Computed values

compound & symmetry & system & theory & remark & result & lab value \\
\hline
Cr1 O4 Re1 & P$\bar{4}$3m, no. 215 & N$_{O}$, 3.12% N-doped & r²SCAN+rVV10 & - & total spin moment per cell 39 μB; maximum local spin moment 3.214 μB & - \\
Mo1 S2 & - & Br$_{S}$ in a sheet, 1 out of 24 & DFT (r2SCAN) & - & calculated largest energy gap near the Fermi level 1.462 eV; calculated energy separation between the highest filled and lowest empty states 0.000 eV & - \\
Ga2 In1 P3 & I$\bar{4}$m2, no. 119 & Si$_{P}$ (next to 2 Ga and 2 In), 16.7% Si-doped & DFT-PBE & - & calculated largest energy gap near the Fermi level 0.749 eV; calculated energy separation between the highest filled and lowest empty states 0.000 eV & - \\
eitelite Na$_2$MgC$_2$O$_6$ & - & - & DFT (r2SCAN) & - & cell length a 4.923 angstrom; c 16.17 angstrom & a = 4.942, c = 16.406 Å (eitelite) \\
wurtzite InP & P63mc & (11-20) surface, 8.3 Å film & PBE+D4 & doubtful: it includes the strain energy of another functional's geometry & surface formation energy 0.7 J/m^2 & InP (F-43m): surface energy 0.86 J/m² (single crystal, (110) face, indentation bend fracture) \\
CdZnSe2 & Cm & (010) surface, 8.3 Å film & DFT (LDA) & - & CBM depth below vacuum 4.1 eV & - \\
Al2 Ga1 O6 Ti1 & R3, no. 146 & - & WC & - & density of states within about 0.4 eV of the Fermi energy 0.340 states/eV per atom; degree of spin polarisation around E$_F$ 98.19 %; maximum local spin moment 0.760 μB & - \\
Co1 Cu1 Ni1 (100) & I4mm, no. 107 & slab thickness = 3.7 Å & DFT (r2SCAN) & - & net spin moment 0.9 μB per atom & - \\
B4 Nb1 Ti1 & P6/mmm, no. 191 & Va$_{Ti}^{0}$, 24-atom cell, μ$_i$ = μ$_i$(pure element) & MACE-MPA-0 (machine-learned potential) & - & E$_{form}$ 4.7 eV & - \\
L10 CoNi & - & Fe$_{Ni}$, 12.5% Fe-doped & DFT-PBEsol & - & cell length a 2.431 angstrom; c 3.530 angstrom; mean dopant–neighbour distance over the 12 closest atoms 2.458 angstrom; relative change in volume per atom 0.611 % & - \\
Br4 Cd1 Fe1 & C2/m, no. 12 & - & DFT (LDA) & - & calculated band gap 0.0 eV & - \\
ScS & Immm & - & DFT-PBEsol & - & volume 17 Å3/atom & ScS (Fm-3m): volume 17.23 Å³/atom (diffraction) \\